Benchmark for B2C18O4F12 (P21/c)

Volume
- expt.: 11.63 Å³/atom (291 K, diffraction)
- calculated, r2SCAN+rVV10: 10.86 Å³/atom
- calculated, r2SCAN meta-GGA: 11.75 Å³/atom